First-principles data

1. MgCdHgTe3 (Imm2): PET-OMAD-S (machine-learned potential) shear modulus (Hill average) 10.16 GPa, Young's modulus (Hill average) 27.96 GPa, Poisson's ratio (Hill average) 0.376, longitudinal speed of sound in a polycrystal 2.953 km/s, transverse speed of sound in a polycrystal 1.318 km/s, elastic Debye temperature 136.6 K
2. Mg2TeSe (P-4m2): r2SCAN+rVV10 calculated band gap 2.5 eV
3. zinc-blende ScN (F-43m): DFT-PBEsol volume 14 Å³/atom; vs experiment: ScN (Fm-3m): volume = 11.39 Å³/atom (diffraction)
4. 2H-SiC (P63mc), (10-10) surface, 13.3 Å film, hydrogen-capped: rev-vdW-DF2 electron affinity 2.4 eV
5. In4GaP2Sb3 (Cm): DFT-r2SCAN volume 30 Å³/atom
6. SiTiN2 (R-3m), (11-20) surface, 5.6 Å film: DFT-PBE density of states within about 0.2 eV of the Fermi level 0.634 states/eV per atom
7. ferroelectric NaNO2: DFT-r2SCAN (remark: doubtful) lattice constant a 3.457 Å; vs experiment: a = 3.518, b = 5.382, c = 5.535 Å (120 K, on the paper's own axes)
8. TaWMo(010) surface (Fmm2), 4.6 Å thick film: PET-OMAD-S (machine-learned potential) surface energy 2.9 J/m2
9. HfZrO4, (001) surface slab, ~8 Å thick ({101} of the parent tetragonal lattice): HSE06@PBE electron affinity 2.4 eV
10. CrF2(001) surface (P21/c), 11.8 Å thick film: DFT-PBEsol mean distance to the nearest neighbour 1.962 Å, distance between the film's outermost nuclei 11.09 Å, shortest distance between two atoms 1.937 Å
11. VMoN2 (P63/mmc): DFT-PBE density of states within about 0.2 eV of the Fermi level 0.427 states/eV per atom
12. ZrGeO4 (Cmmm), (010) surface, 10.0 Å film: DFT-r2SCAN electron affinity 5.9 eV
13. Al2Sc3N5 (Immm): DFT-PBEsol lattice constant a 3.034 Å, lattice constant b 4.389 Å, lattice constant c 15.16 Å, density 4.258 g/cm³, mean distance to the nearest neighbour 2.106 Å, mean distance from Al to its 6 nearest neighbours 2.107 Å
14. Na2BiSbO4 (C2): DFT-PBE longitudinal speed of sound in a polycrystal 3.363 km/s, transverse speed of sound in a polycrystal 1.919 km/s, elastic Debye temperature 251.6 K
15. CdZn5STe5 (P3m1), substitutional In impurity at the Cd site (In_Cd), 1 out of 4: r2SCAN+D3(BJ)-ATM (remark: doubtful: the moment doesn't fit the electron count, so bands are partly filled on this k-mesh) net spin moment of the cell 0.775 μB, largest spin moment on one atom 0.128 μB
16. HfTiGeSi3(100) surface (C2), 8.6 Å thick film: DFT-PBE work function 4.1 eV
17. Sn2SiGe7 (Cm), neutral Sn vacancy (next to 3 Ge and 1 Si), 30-atom cell, from the pure elements: rVV10 (remark: doubtful: it includes the strain energy of another functional's geometry) defect formation energy 1.4 eV
18. Ge2PBr, sheet: DFT-PBEsol ionization energy 5.5 eV
19. SnSe2 (I41/amd), substitutional Bi impurity at the Sn site (Bi_Sn), 1 out of 8: DFT-PBE lattice constant a 7.848 Å, lattice constant c 11.14 Å, mean distance from the doped site to its 6 nearest neighbours 2.907 Å, change in volume per atom 1.302 %
20. Ti2N2O(010) surface (Cmc21), 12.0 Å thick film: DFT-PBEsol ionization energy 4.7 eV
21. Hf4AgIn(100) surface (C2/m), 11.6 Å thick film: rSCAN work function 4.0 eV
22. BiSb5Te9 (P1), neutral Te vacancy (site 4 of 9), 30-atom cell, from the pure elements: optB86b-vdW (remark: doubtful: it includes the strain energy of another functional's geometry) defect formation energy 1.5 eV
23. Si2GeN4 (P1), neutral vacancy on the Si sublattice (V_Si) (site 8 of 8), supercell size: 28 atoms: DFT-r2SCAN net spin moment of the cell 4 μB, largest spin moment on one atom 0.650 μB
24. Co2Ni2Cu (R-3m): EAM (force field) shear modulus (Hill average) 71.42 GPa, Young's modulus (Hill average) 187.2 GPa, elastic constant C11 289.5 GPa, elastic constant C12 117.9 GPa, elastic constant C13 91.03 GPa, elastic constant C33 304.5 GPa